DFT results

According to PBEsol, ordered In2.5Ga0.5AsBi2 in C2 (remark: without LO-TO splitting) has a top zone-centre optical mode of 205 cm^-1.
According to r2SCAN, Ti2ZnN MAX phase (-1.2% strain applied along the [1-100] axis) (remark: without LO-TO splitting) has a top zone-centre optical mode of 629 cm^-1.
According to CHGNet 0.3.0+D3(BJ) (machine-learned potential), cubic BN ([110]–[001] shear strain: +3%) (remark: without LO-TO splitting) has a top zone-centre optical mode of 829 cm^-1. Experimentally, unstrained BN (zinc blende (cubic), F-43m) has a highest zone-centre phonon of 1056 cm⁻¹ (Raman scattering).
According to LDA, C3IN in P21/m (at 3 GPa) (remark: without LO-TO splitting) has a top zone-centre optical mode of 2283 cm^-1.
At the PBEsol level, Ag4 Au1 Sn1 in C2 (-2.4% strain applied along the [001] axis) (remark: without LO-TO splitting) shows a top zone-centre optical mode of 171 cm^-1.
At the HSE06 level, C2 Cd1 Ni1 O6 in R-3 (remark: without LO-TO splitting) shows a top zone-centre optical mode of 1461 cm^-1.
At the SevenNet-l3i5 (machine-learned potential) level, Cr1 V4 W1 in P4/mmm (remark: without LO-TO splitting) shows a top zone-centre optical mode of 287 cm^-1.
According to SevenNet-l3i5 (machine-learned potential), Ga3Al2N2P3 in R3m (remark: without LO-TO splitting) has a top zone-centre optical mode of 602 cm^-1.
According to r2SCAN, Zr2Nb5 in R-3m (remark: without LO-TO splitting) has a top zone-centre optical mode of 184 cm^-1.
At the PBEsol level, Al2 N1 P1 in R3m ((0001) in-plane biaxial strain of -3%) (remark: without LO-TO splitting) shows a top zone-centre optical mode of 644 cm^-1.
At the r2SCAN level, Rb2Ag2ThO4 in C2/m (on the lattice of Rb2Na2ThO4) (remark: without LO-TO splitting) shows a top zone-centre optical mode of 540 cm^-1.
At the LDA level, Pt1 Si2 in Fm-3m (remark: without LO-TO splitting) shows a top zone-centre optical mode of 305 cm^-1.
At the HISS level, Sr2Au3Ge in R-3m (+0.75% biaxial strain in the (0001) plane) (remark: without LO-TO splitting) shows a top zone-centre optical mode of 142 cm^-1.
According to PET-OMat-S (machine-learned potential), MgSnSe3 in R-3 (remark: without LO-TO splitting) has a top zone-centre optical mode of 233 cm^-1.
According to PBEsol, As1 B4 N2 P1 in R3m (under uniaxial strain of +2.4% in the [11-20] direction, other dimensions fixed) (remark: without LO-TO splitting) has a top zone-centre optical mode of 1063 cm^-1.
According to HSE06, Mg2 Pd2 Sc1 in C2/m (remark: without LO-TO splitting) has a top zone-centre optical mode of 275 cm^-1.
According to BEEF-vdW, C1 Hf2 N4 in P-3m1 (remark: without LO-TO splitting) has a top zone-centre optical mode of 2090 cm^-1.
At the rev-vdW-DF2 level, ordered Zr0.5Ti0.5S2Br2 in C2 (remark: without LO-TO splitting) shows a top zone-centre optical mode of 544 cm^-1.
According to PBEsol+D3, ordered InSe0.5S0.5 in R3m (remark: without LO-TO splitting) has a top zone-centre optical mode of 274 cm^-1.
At the rVV10 level, Cu3 Ta1 in Pm-3m (remark: without LO-TO splitting) shows a top zone-centre optical mode of 172 cm^-1.
At the r²SCAN+D3(BJ)-ATM level, Au1 La2 Li1 O2 Se2 in P-4m2 (+2.4% (001) biaxial strain, out-of-plane dimension fixed) (remark: without LO-TO splitting) shows a top zone-centre optical mode of 422 cm^-1.
At the r2SCAN level, Ag1 Se2 Y1 in P-3m1 (remark: without LO-TO splitting) shows a top zone-centre optical mode of 206 cm^-1.
According to MACE-MPA-0 (machine-learned potential), Al2 Ni1 Ru1 in I-4m2 (remark: without LO-TO splitting) has a top zone-centre optical mode of 328 cm^-1.
At the r2SCAN level, ordered Sc0.2Ga0.8N in I4/m (remark: without LO-TO splitting) shows a top zone-centre optical mode of 659 cm^-1.